## SnKF3 (R-3), (10-11) slab, d_slab = 21.4 Å
SevenNet-0 (machine-learned potential) results
E_surf: 0.3 J/m^2

## MnCa2Br6 (C2/m)
rVV10 results
remark: without LO-TO splitting
highest phonon wavenumber at q = 0 (without LO–TO splitting): 239 cm-1

## cubic perovskite SrFeO3 (Pm-3m)
r2SCAN+rVV10 results
remark: doubtful
density of states within about 0.4 eV of the Fermi energy: 0.154 states/eV per atom
spin polarization ratio near the Fermi energy: -0.92 %

## Mo3TaS4Te4 (Pm), neutral antisite Mo on the Te sublattice (site 2 of 4), cell size N_atoms = 24
r2SCAN+rVV10 results
density of states within about 0.4 eV of the Fermi energy: 0.159 states/eV per atom

## Sc2Zn2Sn (P4/mbm), (100) surface, 10.2 Å film
DFT (LDA) results
density of states within about 0.2 eV of the Fermi energy: 0.748 states/eV per atom

## In6As5Sb (C2), neutral As vacancy (site 3 of 5), cell size N_atoms = 36
r2SCAN+rVV10 results
calculated gap between the highest occupied and lowest unoccupied levels: 0.000 eV

## Ta2Pd (P4/nmm)
EAM (force field) results
volume per atom: 17 Å³/atom

## BiMoTi2 (P4/mmm), neutral antisite Mo on the Ti sublattice, cell size N_atoms = 32
DFT-PBEsol results
density of states within about 0.4 eV of the Fermi energy: 0.790 states/eV per atom

## NiY3Te (P21/m)
DFT (r2SCAN) results
mean interatomic distance between nickel and its 2 nearest neighbouring atoms: 2.509 Å

## Al2CoTi2 (I4mm), neutral antisite Ti on the Co sublattice, cell size N_atoms = 25
WC results
density of states within about 0.4 eV of the Fermi energy: 0.889 states/eV per atom

## SnPt8 (I4/mmm)
SevenNet-l3i5 (machine-learned potential) results
second-order elastic constant C44: 59.24 GPa
maximum zone-centre vibrational frequency of the computational cell: 151.8 cm-1
ν_VRH: 0.407
longitudinal sound velocity vl (polycrystalline): 3.826 km/s
aggregate shear-wave velocity VS: 1.513 km/s
Debye temperature derived from elastic moduli: 201.5 K

## YPd3Au4 (C2/m)
r2SCAN+SOC results
density of states within about 0.4 eV of the Fermi energy: 0.458 states/eV per atom

## AuTi4SiN2 (P-6m2), As on the Si site, 1 out of 4
r2SCAN-L results
density of states within about 0.4 eV of the Fermi energy: 0.565 states/eV per atom

## MgSr2Sb2 (Cmc21), (110) slab, d_slab = 9.2 Å
HSEsol results
ionization energy: 3.4 eV

## AlCsCl4 (Pnma)
hybrid DFT (HSE06) results
unit-cell edge length a: 11.92 Å
lattice parameter b: 7.244 Å
unit-cell parameter c: 9.624 Å
calculated density: 2.411 g cm⁻³
mean nearest-neighbour (NN) spacing: 2.401 Å
separation of the closest pair of atoms: 2.134 Å
lab value: a = 11.641, b = 7.116, c = 9.373 Å (diffraction, on the paper's own axes)

## Bi2InTi5 (C2/c), neutral Bi vacancy, 32 atoms per supercell, pure elements as reference
DFT (LDA) results
remark: doubtful: it includes the strain energy of another functional's geometry
ΔEf: 2.1 eV